Calculated properties

Li2MgHgF6 [R3], +2% uniaxial strain along [0001] | DFT (r2SCAN) | cell volume per atom 11 Å³ per atom
Y<sub>2</sub>ZrP<sub>3</sub> [I4/mmm] | TPSS (remark: doubtful: it includes the strain energy of another functional's geometry) | formation energy per atom -1.6 eV/atom
ScWB<sub>2</sub> [Amm2] | SevenNet-l3i5 (machine-learned potential) | lowest Γ-point phonon frequency excluding acoustic modes (imaginary reported as negative) 199.8 cm⁻¹
Ag<sub>2</sub>TlBiCl<sub>6</sub> [R3] | vdW-DF3-opt1 | cell volume per atom 27 Å³ per atom
LiAg<sub>3</sub>O<sub>2</sub> [Amm2] | DFT-LDA | cell volume per atom 13 Å³ per atom; vs experimental value: LiAg3O2 (Ibam): volume = 14.10 Å³/atom (diffraction)
GaAl<sub>2</sub>N<sub>2</sub>P [P3m1] | r2SCAN-L | mean density of states in a window of roughly ±0.2 eV centred on E<sub>F</sub> 0.063 states/eV per atom
Sc<sub>2</sub>AgGa<sub>3</sub> [Pmm2], at 12 GPa | BLYP | cell volume per atom 17 Å³ per atom
Ca2Pd3Zn [R-3m] | DFT (r2SCAN) | cell volume per atom 19 Å³ per atom